Calculated properties

Q: What does r²SCAN+SOC give for TaMoCN [R3m]?
A: The calculated bandgap is 0.0 eV.

Task: estimate the PBEsol result for Sn4PN7 [R3, no. 146].
Answer: energy relative to the composition-weighted average of SnN2 and SnP2 in their Pa-3 forms 112.0 meV/atom

Q: What does r²SCAN give for ordered Hf0.5Ti0.5Al2 [F-43m, no. 216]?
A: The V/N is 16 A^3/atom.

Q: What does DD-RSH-CAM+SOC give for β-lutetium pyrosilicate ((100)-plane biaxial strain: +3%)?
A: The calculated bandgap is 8.6 eV.
In the lab, unstrained Lu2Si2O7 (C2/m) shows an optical gap of 7.15 eV (10 K, exciton peak in synchrotron VUV luminescence excitation).

Task: estimate the HSE06 result for MgFeF6 [R-3, no. 148] ((0001)-plane biaxial strain: +2.4%).
Answer: total magnetic moment per atom 0.5 μB/atom

Task: estimate the r²SCAN result for Au2SrSnCl6 [R-3, no. 148].
Answer: V/N 29 A^3/atom

Task: estimate the PBEsol result for KRbIn2As2O [Cm, no. 8] (under +0.75% shear between [010] and [100]) (remark: without LO-TO splitting).
Answer: highest optical phonon frequency at Γ 563 cm⁻¹

Q: What does PBEsol+U give for ZnSiN2 (zinc silicon nitride) [R3m, no. 160]?
A: The hole effective mass mh* harmonically averaged over directions is 0.667 m₀.

Task: estimate the PET-OMat-S (machine-learned potential) result for Cd2HgS2Te [P3m1, no. 156].
Answer: elastic constant C44 11.92 GPa, Poisson's ratio from the Hill-averaged bulk and shear moduli 0.357, longitudinal acoustic velocity (polycrystalline average) 3.286 km/s, polycrystalline transverse sound velocity 1.551 km/s and θD from elastic constants 167.9 K

Q: What does HSE06 give for tetragonal germanium phosphide?
A: The density of states within about 0.4 eV of the Fermi energy is 0.206 states/eV per atom.

Q: What does HSE06 give for YScIn2N4 [R-3m, no. 166] (uniaxial [0001] strain of +1.6%, laterally clamped)?
A: The calculated bandgap is 2.9 eV.

Task: estimate the PET-MAD-S 1.6 (machine-learned potential) result for BaSeI [Immm] (remark: without LO-TO splitting).
Answer: highest optical phonon frequency at Γ 277 cm⁻¹

Q: What does rev-vdW-DF2 give for K2HfF4BrCl [Cm, no. 8]?
A: The calculated bandgap is 5.2 eV.

Task: estimate the r²SCAN0 result for CaMgTe2 [R-3m, no. 166].
Answer: V/N 29 A^3/atom

Task: estimate the HSE12s+SOC result for double perovskite NaLa2TaO6.
Answer: V/N 14 A^3/atom

Q: What does MS0 give for ZrNiSi4 [R-3m, no. 166] (remark: doubtful: the average over energy may be far from the value at the Fermi level itself, and can even change the other way)?
A: The density of states within about 0.2 eV of the Fermi energy is 0.245 states/eV per atom.